## Mn2IrAu2 (space group I4/mmm)
DFT-r2SCAN results
density: 14.92 g cm⁻³
formation energy ΔE_cp relative to the most competing phases: 18 meV per atom
cohesive energy: 4.44 eV/atom
density of states at the Fermi level: 0.30 per eV per atom

## BaSm₂Te₄ (space group Pnma, #62)
r²SCAN+rVV10 results
atomic volume: 36.5 Å3/atom
experimental value: volume 36.07 Å³/atom (diffraction)

## Cu3ScS3 (space group P-31m)
DFT-HSE06 results
calculated smallest direct band-gap energy E_g,dir: 2.28 eV
density: 4.77 g cm⁻³
formation energy ΔE_cp relative to the most competing phases: 13 meV per atom
experimental value: Cu3ScS3 (trigonal, P-3): band gap 1.86 eV (thermal gap from conductivity)

## Ir₂Cu (space group P-6m2, #187)
DFT-r2SCAN results
total magnetic moment per atom: 0.00 μB per atom

## RbNaLi3Br5 (space group P21)
DFT-r2SCAN results
ΔE_f: -1.76 eV/atom

## GaIr₃Se₅ (space group Pmn2₁, #31)
r²SCAN+rVV10 results
density: 10.34 g cm⁻³
cohesive energy: 4.80 eV/atom

## CePO4 (space group C2/m)
r²SCAN+U results
density: 4.89 g cm⁻³
formation energy ΔE_cp relative to the most competing phases: 46 meV per atom
experimental value: CePO4 (monazite, P21/c): density 5.23 g/cm³ (X-ray cell)

## dirubidium tetrachlorochromate (Rb₂CrCl₄) (space group Cmce, #64)
DFT-PBE results
total magnetic moment per atom: 0.57 μB per atom

## SrNiF6 (space group R-3)
r²SCAN+U results
atomic volume: 13.4 Å3/atom
experimental value: SrNiF6 (R-3m): volume 12.02 Å³/atom (diffraction)

## LiCu₂P (space group P-3m1, #164)
DFT-r2SCAN results
total magnetic moment per atom: 0.00 μB per atom

## NiFeO(AsO₄) (space group P-1, #2)
r²SCAN+U results
largest atom-resolved magnetic moment: 3.97 Bohr magnetons
saturation magnetisation μ_0M_s: 0.13 T
energy of the lowest non-ferromagnetic order relative to the ferromagnetic state: -59 meV per magnetic atom

## AgRe₃Se₅ (space group P-1, #2)
r²SCAN+rVV10 results
ΔE_f: -0.33 eV/atom

## Cs₂LiNiF₆ (space group C2/m, #12)
r²SCAN+U results
atomic volume: 16.6 Å3/atom

## RbLi5As2 (space group R-3m)
DFT-r2SCAN results
bulk modulus: 27 GPa

## Mn₅O₈ (space group C2/m, #12)
DFT-r2SCAN results
density: 5.00 g cm⁻³
formation energy ΔE_cp relative to the most competing phases: -11 meV per atom
cohesive energy: 5.06 eV/atom
experimental value: density 4.85 g/cm³ (monoclinic, 293 K)

## MoBO4 (space group I41/amd)
DFT-r2SCAN results
calculated band gap: 0.80 eV

## ZrVH₄ (space group P4/mmm, #123)
DFT-r2SCAN results
density: 5.12 g cm⁻³
cohesive energy: 3.72 eV/atom
density of states at the Fermi level: 0.199 per eV per atom

## TiWMoOs (space group F-43m)
DFT-r2SCAN results
formation energy ΔE_cp relative to the most competing phases: 61 meV per atom

## KMg(CO₃)(HCO₃)·H₂O (space group P1, #1)
DFT-r2SCAN results
total magnetic moment per atom: 0.00 μB per atom

## K₂AgVS₄ (space group Fddd, #70), spin polarization neglected
r²SCAN+rVV10 results
atomic volume: 25.3 Å3/atom
experimental value: K2AgVS4 (Fddd): volume 26.18 Å³/atom (diffraction)

## K2Fe4O7 (space group P-31m)
DFT-r2SCAN results
atomic volume: 12.3 Å3/atom

## Li₃NiFe₃O₈ (space group R-3m, #166)
r²SCAN+U results
total magnetic moment per atom: 0.00 μB per atom

## potassium tetraiodozincate (K₂ZnI₄) (space group P2₁/m, #11)
r²SCAN+rVV10 results
total magnetic moment per atom: 0.00 μB per atom

## KLi₂FeO₃ (space group Cmcm, #63)
PBEsol+DMFT at 600 K results
magnetic-ion contribution to the states at the poorer edge of that gap: 41 %